ZrTe2 in Pa-3 by DFT (LDA) => theoretical band gap 0.0 eV
trigonal PtSnTe$_4$ in #156 by DFT (LDA) => theoretical band gap 0.0 eV
orthorhombic Al$_2$GaN$_3$ in #36 by mBJ => theoretical band gap 4.6 eV [measured: Al2GaN3 (alloy, P63mc): band gap = 4.87 eV (film, optical transmittance and reflectance)]
rock-salt ClCs in #225, -1% [111] uniaxial strain by DFT-PBE => theoretical band gap 4.8 eV [measured: unstrained ClCs (Pm-3m): band gap = 8.3 eV]
trigonal AlAs$_2$Ga in #156 by DFT-PBE => theoretical band gap 1.0 eV
tetragonal perovskite BaO$_3$Ti, biaxially strained by -1% in the (001) plane by TPSS => theoretical band gap 2.1 eV [measured: unstrained BaO3Ti (tetragonal, P4mm): band gap = 3.2 eV]
monoclinic HfSe$_5$Te$_3$W$_3$ in #6 by DFT-HSE06 => theoretical band gap 0.0 eV
cubic InP in #216, biaxially strained by +1% in the (001) plane by SCAN => theoretical band gap 0.6 eV [measured: unstrained InP (sphalerite, F-43m): band gap = 1.35 eV (at Γ)]
rhombohedral S$_3$Sb$_2$ in #166 by PBEsol0 => theoretical band gap 1.1 eV [measured: S3Sb2 (orthorhombic, Pnma): band gap = 1.72 eV (298 K, direct)]
hexagonal As$_2$TiZr in #187, 27% unlike-species pairs, P$\bar{6}$m2 ordering by LAK => theoretical band gap 0.0 eV
MoSTe, nanosheet by PBEsol+SOC => theoretical band gap 1.1 eV
GaB3N2P2 in Pmm2 by DFT-r2SCAN => theoretical band gap 0.8 eV
hexagonal AlInO$_2$Ti$_4$ in #187, biaxially strained by +0.8% in the (10$\bar{1}$0) plane by optB88-vdW => theoretical band gap 0.0 eV
tetragonal CCd$_2$PY in #99, lattice parameters set to Mg$_2$YCP values by DFT-r2SCAN => theoretical band gap 0.0 eV
Ir2Cu in Fm-3m, at 20 GPa by optB88-vdW => theoretical band gap 0.0 eV
double perovskite AgAsCl$_6$Cs$_2$, +1.2% [001] uniaxial strain by HSE06@PBE => theoretical band gap 2.3 eV